First-principles data

| crystal | symmetry | case | method | V/N [Å3/atom] | measured |
|---|---|---|---|---|---|
| cinnabar-type HgSe | P3221 | +0.75% biaxial strain in the (0001) plane | PBE+D3(BJ) | 26 | unstrained HgSe (F-43m): volume 27.98 Å³/atom (diffraction) |